DFT-r2SCAN run on CdSi11Y16 (P-4) finished: calculated band gap = 0.00 eV
DFT-r2SCAN run on (10-17)-oriented Cu3Ga11Rh5 surface (R3m) finished: surface energy = 1.32 J/m²
NEVPT2 run on Zn9Ge8Ta2O30 (R-3) finished: energy of Ni²⁺'s ³T2 band = 0.79 eV, energy of Ni²⁺'s ³T1(F) band = 1.36 eV, energy of Ni²⁺'s ³T1(P) band = 3.05 eV
DFT-r2SCAN run on Mo3O6Y (P-1) finished: net moment = 0.00 μB per atom
DFT-r2SCAN run on Ag4CrSn3Te8 (R-3m) finished: calculated band gap = 0.00 eV
evGW0 from r2SCAN run on Br2Ge3I4 (C2/m) finished: least direct gap by evGW0 = 3.08 eV
r2SCAN+rVV10 run on NdS4SbSr (Pnma) (remark: 4f levels left out) finished: calculated band gap = 1.58 eV
DFT-r2SCAN run on Rh5CuIn4Ga2 (Pmmn), (001) surface finished: adsorption energy of whole H2 in r2SCAN = -0.34 eV
DFT-r2SCAN run on (105)-oriented Co2HfSi2 surface (I4/mmm), NSP calculation finished: work function = 4.22 eV
DFT-r2SCAN run on (001)-oriented B4SiW4 surface (Immm) finished: surface energy = 1.03 J/m²
DFT-r2SCAN run on B4FeLa (Pbam) finished: volume = 10.9 Å³ per atom
DFT-r2SCAN run on Nb2O5 (P21/c) finished: volume = 12.4 Å³ per atom [measured: Nb2O5 (C2/c): volume = 11.91 Å³/atom (diffraction)]
DFT-r2SCAN run on calcium hexaborate (CaB6O10) (P213) finished: shear modulus = 37 GPa, Young's modulus = 98 GPa
DFT-r2SCAN run on Nb3Cu (P4/nmm), (104) surface finished: work function = 4.44 eV
DFT-HSE06 run on V2Mo3O14 (P21/m) finished: calculated least direct gap = 2.66 eV
r2SCAN+U run on Li3CuF6 (R-3) finished: energy of formation = -2.57 eV per atom